First-principles data

When MgGeSbAsO8 (Cm) is calculated with HSE06 hybrid DFT, the density ρ is 4.861 g/cm^3, the average nearest-neighbor distance ⟨dNN⟩ is 1.785 Å, the a-axis lattice constant is 8.160 Å, the lattice parameter b is 5.495 Å, the lattice parameter c is 6.429 Å and the lattice parameter β (conventional cell) is 91.93 degrees.
When Cd2Hg4STe5 (P3m1) is calculated with AM05 (remark: doubtful: it includes the strain energy of another functional's geometry), the formation energy from the elements is -0.22 eV/atom.
We ran r²SCAN+D3(BJ) on O8 Ti1 W2 (#164) (lattice fixed to that of HfW2O8) and found that its softest optical mode frequency at q = 0 (negative if unstable) is 66.12 cm⁻¹.
We ran PET-OMat-S (machine-learned potential) on silver aluminium sulfide (#166) ((0001)-plane biaxial strain: +2%) and found that its V/N is 20.8 Å³/atom. In experiments on unstrained AgAlS2 (P3m1), the volume is 18.14 Å³/atom (diffraction).
We ran r2SCAN meta-GGA on LiCa2AgI6 (R3) and found that its density ρ is 4.372 g/cm^3, its average nearest-neighbor distance ⟨dNN⟩ is 3.023 Å, its a-axis lattice constant is 7.692 Å, its lattice parameter c is 21.27 Å and its avg. NN distance at the I site (4 neighbors) is 3.103 Å.
When K1 Li1 Te2 Zn1 (#156) is calculated with DFT (PBEsol) (remark: doubtful), the mean electronic dielectric constant ε∞ is 6.317 and the direction-averaged n(0) is 2.513.
When Cl5 F1 Ti1 Zr1 (#107) is calculated with DFT (PBEsol) (remark: not the ground state), the V/N is 26.6 Å³/atom.
We ran DFT (PBEsol) on Al3 Fe2 Ga1 (#5) and found that its softest optical mode frequency at q = 0 (negative if unstable) is 112.6 cm⁻¹.
When Ti2In (Cmcm) (-2.25% biaxial strain in the (001) plane, other dimensions held) is calculated with HSE06 hybrid DFT, the calculated band gap Eg is 0.00 eV.
We ran B3LYP+SOC on Al1 H1 P1 Rb1 (#186) and found that its calculated band gap Eg is 3.49 eV.
We ran DFT (PBEsol) on TaPt (Pmma) (remark: without LO-TO splitting) and found that its maximum zone-center phonon frequency (no LO-TO splitting) is 181 cm⁻¹.
We ran DFT-LDA on Bi1 Cs2 Rb1 (#225) and found that its formation energy from the elements is -0.40 eV/atom.
We ran optB86b-vdW on Ba1 Sn1 Te1 (#187) and found that its formation energy from the elements is -0.80 eV/atom.
We ran PBEsol+DMFT on Pd3 Sn1 (#166) and found that its highest long-lived on-site d-electron moment in the paramagnetic (PM) phase is 0.012 μB, its largest equal-time local magnetic moment of any d shell is 0.674 μB and its effective mass enhancement is 1.027.
We ran AM05 on magnesium nitride chloride (#166) and found that its calculated band gap Eg is 2.38 eV.
We ran DFT (PBEsol) on K1 Li1 Mg1 S2 (#119) and found that its formation energy from the elements is -1.37 eV/atom.
When Hg2 Mg3 Te5 (#160) (pressurized to 1 GPa) is calculated with r2SCAN meta-GGA, the softest optical mode frequency at q = 0 (negative if unstable) is 15.98 cm⁻¹.
We ran HISS on Ac1 Ag1 O1 Se1 (#129) (under biaxial strain of +1.5% in the (110) plane, other dimensions fixed) and found that its calculated band gap Eg is 2.30 eV.
We ran DFT (PBEsol) on Au1 Ba2 P1 (#225) and found that its elastic modulus C44 is 21.84 GPa, its Poisson's ratio (Hill) is 0.260, its longitudinal sound velocity vl (polycrystalline) is 3.286 km/s, its transverse wave speed cT in a polycrystalline solid is 1.871 km/s and its θD from the mean sound velocity is 201.0 K.
When Ca2 Cd1 H6 (#225) is calculated with PET-OMAD-S (machine-learned potential), the polycrystalline shear modulus in the Voigt-Reuss-Hill approximation is 24.62 GPa, the polycrystalline Young's modulus (Hill) is 63.09 GPa, the elastic modulus C11 is 78.39 GPa, the elastic modulus C12 is 32.88 GPa, the elastic modulus C44 is 25.95 GPa and the Poisson's ratio (Hill) is 0.281.
When Mn3CrRu4 (Im-3m) is calculated with PET-OMat-S (machine-learned potential), the compression modulus is 221 GPa.
When La1 Mg1 Sn1 (#194) is calculated with DFT (PBEsol), the formation energy from the elements is -0.63 eV/atom.
We ran DFT (PBEsol) on In3AlNSb3 (Amm2) (+3% shear strain between [010] and [001]) (remark: without LO-TO splitting) and found that its maximum zone-center phonon frequency (no LO-TO splitting) is 442 cm⁻¹.
We ran r²SCAN+D3(BJ) on InSbSe3 (Cmc21) (-3% uniaxial strain along [100]) and found that its softest optical mode frequency at q = 0 (negative if unstable) is 27.72 cm⁻¹.